- lithium nickel platinum antimonide LiNiPtSb [P4/nmm]: GGA-PBEsol net moment 0.00 μB per atom
- rhodium iridium oxide RhIr3O8 [Cmmm], (1 1 2) slab: r²SCAN surface energy 1.94 J/m²
- VS3 [P21/m]: HSE theoretical least direct gap 1.84 eV
- magnesium tantalum nitride MgTa2N3 [P63/mcm]: r²SCAN energy of formation -1.40 eV per atom
- magnesium beryllium silicide MgBeSi [P63/mmc]: r²SCAN spin polarisation of the current, negative for the minority spin 0.00 %, lowest plasma frequency of any direction 2.71 eV, highest plasma frequency of any direction 4.14 eV, resistivity times mean free path 34.9 10⁻¹⁶ Ω m², resistivity times mean free path, along the best axis 24.2 10⁻¹⁶ Ω m², resistivity times mean free path, along the worst axis 44.8 10⁻¹⁶ Ω m²
- potassium molybdenum oxide KMoO2 [R-3m], temperature: 300: r²SCAN+U share of the heat-carrying phonons' scattering that is by four-phonon collisions at 300 K by the Boltzmann equation in r2SCAN+U 26.1 %, free path beyond which half of the heat is carried at 300 K by the Boltzmann equation in r2SCAN+U 22.6 nm
- intermetallic MoOs3Al2 [P-3m1]: r²SCAN+rVV10 shear modulus 149 GPa, Young's modulus 381 GPa
- Zn3AlPS3 [R3m]: r²SCAN net moment 0.00 μB per atom
- CdI2-type vanadous chloride: HSE06+D3 net moment 0.00 μB per atom
- nickel oxide Ni9O10 [P-1]: r²SCAN+U energy of formation -1.14 eV per atom
- cobalt aluminum silicide CoAlSi6 [R-3]: r²SCAN bulk modulus 125 GPa
- BiNiO3 [Pnma]: r²SCAN+U largest atomic moment 1.68 μB, magnetisation 0.00 T, lead of parallel spins over the best other order -14.4 meV per magnetic atom [expt.: BiNiO3 (P-1): ordered moment = 1.76 μB (for Ni, 5 K, neutron powder diffraction)]
- actinium titanium oxide AcTiO3 [Pnma], (1 2 1) slab: r²SCAN surface energy 1.13 J/m²
- Zr5ReOs4 [R-3m]: r²SCAN phonon-limited resistivity at 300 K along the best direction in r2SCAN 3.13 μΩ cm, ratio of the highest to the lowest resistivity by direction in r2SCAN 1.12, phonon-limited resistivity at 77 K by Ziman's formula 0.47 μΩ cm, rise of the phonon-limited resistivity with temperature at 300 K in r2SCAN 0.366 % per K, Drude lifetime of the electrons at 300 K in r2SCAN 52.6 fs, plasma energy in r2SCAN 5.36 eV
- zinc telluride (ZnTe): HSE theoretical band gap 2.24 eV [expt.: band gap = 2.3 eV (300 K)]
- silver platinum aluminum oxide AgPtAl2O4 [P2/m]: r²SCAN theoretical band gap 0.00 eV
- gadolinium nickel oxide Gd2Ni2O7 [Fd-3m], (3 3 1) slab: r²SCAN (remark: may be polar) surface energy 1.26 J/m²
- CuBS2 [I-42d]: r²SCAN volume 14.1 Å³ per atom
- PbAs2Te4 [P21/m]: r²SCAN+rVV10 bulk modulus 26 GPa
- bismuth scandium oxide (BiScO3) [R3c]: r²SCAN bulk modulus 84 GPa
- BeSiO3 [R-3c], temperature: 300: Boltzmann equation in r²SCAN mean lattice thermal conductivity at 300 K by the Boltzmann equation in r2SCAN 17.09 W/(m K), lattice thermal conductivity in r2SCAN at 300 K in the worst direction 15.7 W/(m K), ratio of the best direction's lattice thermal conductivity to the worst's at 300 K by the Boltzmann equation in r2SCAN 1.28, mean width of the phonons, as a share of their frequency, at 300 K by the Boltzmann equation in r2SCAN 6.33 %, share of the lattice thermal conductivity that is tunnelling between modes at 300 K by the Boltzmann equation in r2SCAN 6.20 %
- scheelite-type caesium perrhenate: PBE0, of the electrons alone, at long wavelengths birefringence 0.004, refractive index 1.552
- cesium gallium antimonide Cs8Ga27Sb19 [R3], (3-1-21) slab: r²SCAN+rVV10 (remark: may be polar) surface energy 0.66 J/m²
- L10 CoNi [P4/mmm], double counting: fixed, bands: r2scan, kelvin: 600: r²SCAN+DMFT at 600 K with a fixed double counting, paramagnetic, with an assumed rate for phonons resistivity at 600 K by DMFT 30 μΩ cm